Computed values

orthorhombic W₂TeO₉ in Cmmm, No. 65, +1.5% shear strain between [100] and [001] by SCAN (remark: doubtful) -> conduction-band effective mass 0.26 m_e
marcasite-type RuSb₂ by rev-vdW-DF2 -> E_f -0.09 eV per atom; vs expt.: formation enthalpy = -50.4 kJ/mol, or -0.174 eV per atom (give or take 0.016, by direct synthesis calorimetry)
monoclinic YLuTa₂O₈ in P2, No. 3, +1% biaxial strain in the (001) plane by DFT-PBEsol -> maximum distance from O to its first-shell neighbors 1.994 angstrom, lattice strain perpendicular to the (001) planes -0.639 %
RhAgCuAl in F-43m by DFT-PBEsol -> DOS near E_F (about ±0.2 eV) 0.445 states/eV per atom, average Fermi velocity 6.854 10⁵ m/s
hexagonal Ca₅As₃H in P6₃/mcm, No. 193 by DFT (LDA) (remark: doubtful: it includes the strain energy of another functional's geometry) -> E_f -1.29 eV per atom
cubic KRbVF₆ in F4̄3m, No. 216 by DFT-PBEsol -> E_f -2.89 eV per atom
Hf₃S₅Te, ultrathin sheet, +3% biaxial strain in its plane by DFT (r2SCAN) -> calculated minimum direct band gap 1.908 eV
rhombohedral GaAlAsSb in R3m, No. 160 by PBE+D4 -> atomic volume 26.1 Å³ per atom
trigonal TaVC in P3m1, No. 156 by PET-OMat-S (machine-learned potential) -> lowest optical-branch frequency at the BZ center (negative for an imaginary mode) 30.40 1/cm
Hf2ZrTiO8 in Pmm2 by MACE-MPA-0 (machine-learned potential) -> E_f -3.44 eV per atom
NbWS₄, ultrathin sheet by DFT (LDA) -> work function 6.18 eV
rhombohedral Li₂TaNbO₆ in R3̄, No. 148, +1.6% biaxial strain in the (0001) plane by DFT-PBEsol -> energy difference ΔE with respect to the unstrained lattice 3.587 meV atom⁻¹, mean biaxial stress (tension positive) 3.757 GPa